Calculated properties

Np(100) surface [P4/nmm], slab thickness = 9.1 Å by PBEsol → γ_surf 2.2 J m-2
chalcopyrite MgSiP2 by BLYP → calculated max. energy gap near EF 1.738 eV, calculated ε(lowest unoccupied) − ε(highest occupied) 1.738 eV; vs measured: band gap 2.2 eV
Ge2Si [P31m], neutral missing Ge atom (next to 4 Ge), cell size N_atoms = 36 by optB88-vdW → calculated ε(lowest unoccupied) − ε(highest occupied) 0.000 eV
HfMo2 [Fd-3m], neutral missing Hf atom, cell size N_atoms = 24 by HSE06 → density of states within about 0.4 eV of the Fermi energy 0.621 states/eV per atom
BaSrIrGa(11-20) surface [R3m], slab thickness = 4.3 Å by PET-OMAD-S (machine-learned potential) → γ_surf 0.5 J m-2
Sc3Cu3SeS5 [P31m] by vdW-DF2 → formation energy from the elements -1.4 eV atom⁻¹
KNa2YI6 [R3], neutral interstitial H atom, supercell size: 30 atoms, reference: pure elements by mBEEF (remark: doubtful: it includes the strain energy of another functional's geometry) → defect formation enthalpy ΔHf 2.1 eV
columbite-type SnO2, Ru at the Sn position, site fraction 1/8 by AM05 → total magnetic moment per cell 2.001 Bohr magnetons
Cd4S3Te(11-20) surface [R3m], slab thickness = 6.3 Å by HISS+SOC → calculated band gap 2.6 eV
Ga3Al2P5(100) surface [C2], slab thickness = 17.2 Å by PBEsol → γ_surf 1.3 J m-2
TiTaMo2(001) surface [Cmcm], slab thickness = 9.0 Å by HSE12 → calculated band gap 0.0 eV
HgZn3S3Te [Cm], neutral missing S atom (site 3 of 3), cell size N_atoms = 32 by HSE06 → calculated max. energy gap near EF 1.055 eV, calculated ε(lowest unoccupied) − ε(highest occupied) 1.055 eV
Sc5Ge3 [P63/mcm], Hf at the Sc position (8-fold site), site fraction 1/20 by r2SCAN → substitution energy 0.5 eV
Pt2Cu3(001) surface [P42/m], slab thickness = 7.6 Å by vdW-DF-C09 → vacuum work function 5.3 eV
CrRuFeGe [R3m], In substituting for Ge, 1 in 8 by PBEsol → unit cell dimension a 4.121 Å, length of lattice vector c 10.08 Å, avg. dopant–NN distance (8 neighbors) 2.610 Å, ΔV_atom/V_atom 1.505 %
SnSiGe2(110) surface [Imm2], 3.9-Å-thick slab passivated with hydrogen by r2SCAN → E_vac − E_VBM 5.8 eV
bcc Cr(311) surface, slab thickness = 5.5 Å by HSE06 → vacuum work function 4.2 eV; vs measured: Cr (Im-3m): work function 4.6 eV (average value)
InCu3O2 [Ibam] by LDA (remark: doubtful: it includes the strain energy of another functional's geometry) → formation energy from the elements -0.5 eV atom⁻¹
Ti3Ga [Pm-3n], neutral interstitial H atom, Ga-rich limit, 32-atom supercell by PET-MAD-S 1.6 (machine-learned potential) → defect formation enthalpy ΔHf -0.6 eV
Rb3K2CuP2 [R-3m] by PBEsol (remark: doubtful) → total (electronic + ionic) dielectric constant 15
CaIr2SiGe [P4/nmm], neutral antisite Ir on the Ge sublattice, supercell size: 30 atoms, reference: pure elements by HSE06 (remark: doubtful: it includes the strain energy of another functional's geometry) → defect formation enthalpy ΔHf 1.1 eV
InGa2N2As [P3m1], neutral missing As atom, supercell size: 24 atoms, reference: pure elements by rMS-RPBEl (remark: doubtful: the cell isn't fully relaxed) → defect formation enthalpy ΔHf 1.4 eV
VMnAl2, thin film exposing the (110) face, approximately 12 Å thick by BEEF-vdW (remark: doubtful) → calculated band gap 0.0 eV
CdMg4O5 [I-4] by HSE06 → calculated band gap 4.0 eV
Cu2In [Cmcm], neutral missing Cu atom, cell size N_atoms = 36 by r2SCAN → mean outward displacement of first-shell atoms from the defect site -0.038 Å, max. displacement of host atoms 0.240 Å
Rh3Zn2Al [Cmmm] by r2SCAN → formation energy from the elements -0.7 eV atom⁻¹
Ga2Al3PAs4 [R3m] by PET-MAD-S 1.6 (machine-learned potential) → B0 69 GPa
Ta5Pt(010) surface [Cmmm], slab thickness = 20.2 Å by PBEsol → vacuum work function 4.7 eV
GaAl4PAs4 [P1], Si at the As position (site 4 of 4), site fraction 1/12 by r2SCAN → unit cell dimension a 3.981 Å, lattice constant b 5.641 Å, length of lattice vector c 10.54 Å, avg. dopant–NN distance (4 neighbors) 2.426 Å, ΔV_atom/V_atom 0.206 %
Au4In4Te3Se5 [P1] by HSE06 → formation energy from the elements -0.4 eV atom⁻¹
MgAg2Cu(110) surface [Fm-3m], slab thickness = 11.1 Å by r2SCAN → density of states within about 0.2 eV of the Fermi energy 0.315 states/eV per atom
Fe4CoPd2Ni [I4/mmm] by HSE06 → magnetic moment per atom 2.0 μB per atom